compound	symmetry	system	functional	remark	result	expt.
SrMg3(CO3)4	R32, No. 155	at T = 300 K	r2SCAN meta-GGA	-	a-axis lattice thermal conductivity 4.0 W m-1 K-1; κ_ph ∥ b 4.0 W m-1 K-1; lattice thermal conductivity along [001] 4.0 W m-1 K-1	-
Cu2InAlSe2S2	P1, No. 1	-	r2SCAN meta-GGA	-	root-mean-square displacement of copper atoms along a at 298 K 0.131 Å; rms vibrational amplitude of Cu in the b direction at 298 K 0.132 Å; 298 K rms displacement ⟨u_c²⟩^(1/2) of copper atoms 0.129 Å; root-mean-square displacement of indium atoms along a at 298 K 0.104 Å; rms vibrational amplitude of In in the b direction at 298 K 0.105 Å; 298 K rms displacement ⟨u_c²⟩^(1/2) of indium atoms 0.104 Å	-
CrFe5	Cmmm, No. 65	-	r2SCAN + SOC	-	MCA constant 0.32 MJ/m³; magnetic anisotropy energy (MAE) 0.023 meV per magnetic atom; anisotropy field B_a 0.47 T; magnetic hardness parameter √(K/(μ₀M_s²)) 0.37; upper bound on (BH)_max 463 kJ/m³	-
Fr2YbAgF6	Fm-3m, No. 225	-	r2SCAN meta-GGA	-	mean Fr Bader volume 36.6 Å3; mean Ag Bader volume 19.4 Å3; mean Yb Bader volume 11.9 Å3; mean F Bader volume 15.4 Å3	-
IrAsS	Pmn21	-	r2SCAN meta-GGA	-	V_zz at the Ir nucleus 6.48 ×10²¹ V/m²; iridium electric field gradient (EFG) asymmetry parameter 0.31; absolute value of eQV_zz/h at the iridium nucleus 128 MHz; highest pure quadrupole resonance frequency of iridium 64.9 MHz	-
Ba8RhAu2Sb	P2/m, No. 10	-	r2SCAN meta-GGA	-	rhodium electric field gradient (EFG) asymmetry parameter 0.03; V_zz at the Au nucleus 7.11 ×10²¹ V/m²; gold electric field gradient (EFG) asymmetry parameter 0.88; absolute value of eQV_zz/h at the gold nucleus 94.0 MHz; highest pure quadrupole resonance frequency of gold 52.8 MHz	-
SiTe2	P21/c	holes	HSE06 + SOC	-	maximum S²σ/τ at 600 K for abs(S) ≥ 100 μV/K 22 ×10¹⁰ W/(m K² s)	-
LaIrPtGa2	P4/nmm, No. 129	-	r2SCAN meta-GGA	-	V_zz at the La nucleus 0.85 ×10²¹ V/m²; absolute value of eQV_zz/h at the lanthanum nucleus 4.25 MHz; highest pure quadrupole resonance frequency of lanthanum 0.912 MHz; V_zz at the Ir nucleus 23.5 ×10²¹ V/m²; iridium electric field gradient (EFG) asymmetry parameter 0.00	-
V3Rh2Pt3	Immm, No. 71	-	r2SCAN + SOC	-	MCA constant 1.09 MJ/m³; magnetic anisotropy energy (MAE) 0.26 meV per magnetic atom	-
K2EuCuCl6	P-1, No. 2	-	r2SCAN+U+rVV10	-	shortest Cu–Cl bond length 2.37 Å; shortest Eu–Cl bond length 2.72 Å; shortest K–Cl bond length 3.18 Å	-
CaMgPt2Ga2	P-3m1, No. 164	-	r2SCAN meta-GGA	-	T_vis of a 10 nm film 37 %	-
Cr2FeRhN	Pmm2, No. 25	-	r2SCAN + SOC	-	orbital contribution to the Fe magnetic moment with spins oriented along the c axis 0.038 Bohr magnetons; orbital moment μ_L of Fe for b-axis magnetisation 0.062 Bohr magnetons; orbital moment μ_L of Rh for b-axis magnetisation 0.014 Bohr magnetons	-
Cu2HgI3Cl	Cm, No. 8	-	r2SCAN+rVV10	-	V_zz at the Hg nucleus 20.6 ×10²¹ V/m²; mercury electric field gradient (EFG) asymmetry parameter 0.50	-
Ba4Bi2O	I4mm, No. 107	O_Bi defect, 2a site (0, 0, 0.53), most favorable growth conditions for the defect	r2SCAN+rVV10 with HSE06 band edges	-	defect formation energy at the valence band maximum (q = +1) 0.51 eV	-
Zr3AuZn8	R3m	197Au Mössbauer spectrum	r2SCAN meta-GGA	-	Au Mössbauer ΔE_Q -0.07 mm/s; V_zz at the Au nucleus -0.61 ×10²¹ V/m²; gold electric field gradient (EFG) asymmetry parameter 0.00	-
Ce2VCdAs2O2	P-4m2, No. 115	-	r2SCAN meta-GGA	-	worst-axis resistivity scaling figure of merit ρ_0 × λ 171 ×10⁻¹⁶ Ω m²; current spin polarization 100 %	-
K3AuCl6	P2_1/c, No. 14	197Au nuclear gamma resonance (NGR) spectrum	r2SCAN+rVV10	-	Au Mössbauer ΔE_Q -0.62 mm/s; V_zz at the Au nucleus -5.87 ×10²¹ V/m²; gold electric field gradient (EFG) asymmetry parameter 0.05	-
Hf6IrN	P-1, No. 2	-	r2SCAN meta-GGA	-	V_zz at the Ir nucleus 22.4 ×10²¹ V/m²; iridium electric field gradient (EFG) asymmetry parameter 0.31; absolute value of eQV_zz/h at the iridium nucleus 442 MHz; highest pure quadrupole resonance frequency of iridium 225 MHz	-
NaLi3Si6	Pnma, No. 62	holes	HSE06 + SOC	-	Seebeck coefficient α for a doping density of 1e+18/cm³ at 900 K 55 μV/K	-
Bi2GeTe4 (0001)/Ag2BaS2 (0001) interface	-	-	r2SCAN+rVV10 with HSE06 band edges	this method missed its lab check	valence band step from Ag2BaS2 to Bi2GeTe4 -0.04 eV; conduction band step from Ag2BaS2 to Bi2GeTe4 -1.92 eV	-
a-SiN1.333	-	Co_Si defect	HSE06 hybrid DFT	this method missed its lab check in oxides; a learned potential made the glass; only 2 of 6 sites gave a value	standard deviation of the site distribution of vertical levels for the -2 to -3 transition, referenced to the valence band top 0.11 eV	-
calcium ferrate(IV)	Pnma, No. 62	-	r2SCAN meta-GGA	-	mean-field estimate of the ordering temperature 598 K; Curie–Weiss temperature 592 K	-
Ir2PtGe4	C2/m, No. 12	193Ir nuclear gamma resonance (NGR) spectrum	r2SCAN meta-GGA	-	Ir Mössbauer ΔE_Q 2.15 mm/s; V_zz at the Ir nucleus 12.2 ×10²¹ V/m²; iridium electric field gradient (EFG) asymmetry parameter 0.97	-
layered LiRhO2	-	-	r2SCAN meta-GGA	-	polaron mass for holes 7.4 m_0	-
KAuPuSe3	Cmcm, No. 63	-	r2SCAN+rVV10	-	potassium 3p occupation number per atom 6.0; centroid of the occupied K 3p PDOS (E_VBM = 0) -13.83 eV; gold 5d occupation number per atom 9.5; centroid of the occupied Au 5d PDOS (E_VBM = 0) -3.93 eV; plutonium 6d occupation number per atom 2.5; plutonium 5f occupation number per atom 5.2	-
OsSi (100)/HgCdTe2 (001) [zincblende (100)] interface	-	-	r2SCAN+rVV10 with HSE06 band edges	this method missed its lab check	valence band step from HgCdTe2 to OsSi 0.30 eV	-
CsPoF6	R-3m	-	r2SCAN meta-GGA	-	conduction-band effective mass 7.20 m_0	-
CoRhCuGe	F-43m, No. 216	-	r2SCAN + SOC	-	MCA constant 0.028 MJ/m³; magnetic anisotropy energy (MAE) 0.0089 meV per magnetic atom	-
MgFeRh2C	P4/mmm	-	r2SCAN + SOC	-	MCA constant 0.88 MJ/m³; magnetic anisotropy energy (MAE) 0.35 meV per magnetic atom	-
K2PdC2	P-3m1, No. 164	at T = 300 K	r2SCAN meta-GGA	-	four-phonon scattering as a percentage of all scattering of heat-carrying phonons 11; percentage contribution of tunneling to thermal conductivity 3	-
Na2FeReO6	R-3, No. 148	-	r2SCAN + SOC	-	orbital moment μ_L of Fe for spins parallel to [1 0.86 −0.26] 0.019 Bohr magnetons; orbital moment μ_L of Fe for spins parallel to [−0.44 1 0.07] 0.019 Bohr magnetons	-
alpha-eucryptite (LiAlSiO4)	R3, No. 146	-	r2SCAN meta-GGA	-	n (E ⊥ c) 1.576; index of refraction for c-polarized light 1.589	refractive index = 1.572 (for visible light polarised in the basal plane), refractive index = 1.586 (for visible light polarised along c)